Computed values

ZrRhBi (F-43m), -2% biaxial strain in the (001) plane by MACE-MPA-0+D3(BJ) (machine-learned potential) -> mean atomic volume 21 Å^3/atom
CoCu₁₀Ni (C2/m, No. 12) by optB88-vdW -> net magnetization 0.1 μ_B/atom
ilmenite-type magnesium metagermanate, (10-10) biaxial strain, ε = +3% by MACE-MPA-0+D3(BJ) (machine-learned potential) -> softest optical mode frequency at q = 0 (negative if unstable) 176.0 1/cm
dehydroxylated pyrophyllite (Al2Si4O11) (P-1) by HSE06+D3(BJ) (remark: without LO-TO splitting) -> highest optical phonon frequency at Γ 1152 1/cm
ordered Cd₀.₈Hg₀.₂S₀.₈Te₀.₂ (Imm2, No. 44), (001) biaxial strain, ε = +1% by HSE06 -> mean atomic volume 28 Å^3/atom
Rb2K3AgO2Te (Pmm2) by HSE06 (remark: doubtful: it includes the strain energy of another functional's geometry) -> formation energy from the elements -1.0 eV per atom
AlClSe (P3m1, No. 156) by LDA -> mean atomic volume 25 Å^3/atom
Al₇AuSr₂ (P-4m2, No. 115) by PBEsol -> softest optical mode frequency at q = 0 (negative if unstable) 41.54 1/cm, basal-plane resistivity due to electron-phonon scattering at 300 K 13.72 μΩ·cm, phonon-induced electrical resistivity in the c direction at 300 K 91.03 μΩ·cm, λ 0.241, electronic mean free path at T = 300 K 12.60 nm
thortveitite-type indium disilicate, uniaxially strained by +2% along [001] by PBEsol -> softest optical mode frequency at q = 0 (negative if unstable) 107.4 1/cm
In₂N₅Sc₂Y (C2/m, No. 12) by r2SCAN -> mean atomic volume 13 Å^3/atom
Ca2CdSO6 (R-3) by r2SCAN+D3(BJ) -> ε_∞ (isotropic average) 3.924, orientationally averaged refractive index in the long-wavelength limit 1.981, Δn (n_e − n_o) -0.043
FeMgNNi₂ (P4/mmm, No. 123) by PBEsol -> mean atomic volume 11 Å^3/atom
Ruddlesden-Popper Fe₂O₆Sr₃ (I4/mmm, No. 139) by HSE06 (remark: not the ground state) -> maximum atom-resolved spin moment 3.984 μB
O₄PtTi (I4₁md, No. 109) by HSE06 -> calculated minimum vertical band gap 2.364 eV
Lu5InWO12 (P1) by r2SCAN (remark: doubtful) -> conduction-band effective mass 2.29 m_e
ordered CdS₀.₂₅Se₀.₅Te₀.₂₅ (C2/m, No. 12) by HISS -> mean atomic volume 23 Å^3/atom
CaF2-type nickel disilicide, uniaxially strained by +1% along [110] by HSE06 -> calculated bandgap energy 0.0 eV
fluorite-type cobalt disilicide, uniaxially strained by -3% along [111] by WC -> electronic DOS in a window of about ±0.2 eV centered on the Fermi energy 0.341 states/eV per atom, mean carrier speed at the Fermi energy 7.395 10⁵ m/s
NbAuB (P-62m), on the lattice of NbNiB by PBEsol -> average nearest-neighbor distance 2.263 Å, ⟨d⟩ from the Au site to its 12 NNs 2.492 Å
InRuZr₂ (P4/mmm, No. 123), at 8 gigapascals by WC -> mean atomic volume 18 Å^3/atom
ordered FrNaTe₀.₇₅Se₀.₂₅ (I4mm, No. 107), uniaxially strained by +1% along [110] by HISS -> calculated bandgap energy 2.7 eV
MgS₃Se₃Zn₅ (P3m1, No. 156), (0001) biaxial strain, ε = -1.2% by PBEsol -> strain energy 2.555 meV per atom, average of the two in-plane principal stresses (tension taken as positive) -1.622 GPa
BaCaMg (Imma) by PET-MAD-S 1.6 (machine-learned potential) -> formation energy from the elements 0.0 eV per atom
O₁₀Sr₄Ti₃ (I4/mmm, No. 139), (001) biaxial strain, ε = -1% by r2SCAN+D3(BJ) -> low-frequency dielectric constant 88 [lab value: unstrained O10Sr4Ti3 (Ruddlesden-Popper n=3, I4/mmm): static permittivity 76.1 (ceramic, 300 K, dielectric measurement)]